DFT results

TiMoSi4 in F222, No. 22 | DFT (PBE) | cell parameter a: 4.692 Å | b lattice parameter: 8.286 Å | cell length c: 8.562 Å | ρ_calc: 5.112 g cm⁻³ | mean NN distance: 2.517 Å | separation of the closest pair of atoms: 2.495 Å
TaWMo2Se8 in P-6m2, No. 187 | PBE+D3(BJ) | cell parameter a: 3.318 Å | cell length c: 25.40 Å
Ga2TeSe in P-6m2 | PBE+D3(BJ) | cell parameter a: 3.932 Å | cell length c: 16.27 Å | ρ_calc: 5.276 g cm⁻³ | mean NN distance: 2.512 Å | average nearest-neighbor distance around Se (CN = 3): 2.525 Å
BaTiO3 in Amm2, Cs substituting for Ba, under +1% of biaxial strain in the (001) plane, 1 in 6 | DFT-LDA | cell parameter a: 3.974 Å | b lattice parameter: 5.662 Å | cell length c: 5.629 Å | mean dopant-site bond length (CN = 12): 2.878 Å | volume change per atom: 0.745 %
cubic perovskite CsCdBr3 in Pm-3m | r2SCAN meta-GGA | cell parameter a: 5.545 Å [experiment: a = 5.33 Å (diffraction)]
TaWSe2Te2 in P3m1, Bi substituting for Se (next to 3 Ta), under +2% of biaxial strain in the (0001) plane, 1 in 8 | rev-vdW-DF2 | cell parameter a: 3.557 Å | cell length c: 13.70 Å | mean dopant-site bond length (CN = 3): 2.930 Å | volume change per atom: 1.873 %
Ga6Al2PAs7 in P3m1, No. 156 | DFT (PBEsol) | cell parameter a: 3.975 Å | cell length c: 26.19 Å
InAlO3 in R32, No. 155, N_O (next to 2 Al and 2 In), 4.17% N | DFT (PBEsol) | cell parameter a: 5.197 Å | cell length c: 13.62 Å | mean dopant-site bond length (CN = 4): 2.050 Å | volume change per atom: 0.463 %
ordered InP0.5As0.5 in Pmn21, No. 31 | DFT (PBEsol) | cell parameter a: 4.231 Å | b lattice parameter: 8.474 Å | cell length c: 5.972 Å | ρ_calc: 5.204 g cm⁻³ | mean NN distance: 2.567 Å | average nearest-neighbor distance around In (CN = 4): 2.591 Å
rocksalt europium sulfide, Sb_S, 12.5% Sb | DFT (PBE) | cell parameter a: 5.933 Å | mean dopant-site bond length (CN = 6): 3.046 Å | volume change per atom: 5.086 %
Y6ScInN8 in C2/m, No. 12 | DFT (PBE) | cell parameter a: 22.29 Å | b lattice parameter: 3.426 Å | cell length c: 5.947 Å
ordered In0.4Al0.6As in Cm, No. 8, S_As (site 2 of 3), 1 in 15 | DFT (PBEsol) | cell parameter a: 7.133 Å | b lattice parameter: 20.73 Å | cell length c: 4.102 Å | mean dopant-site bond length (CN = 4): 2.551 Å | volume change per atom: -0.044 %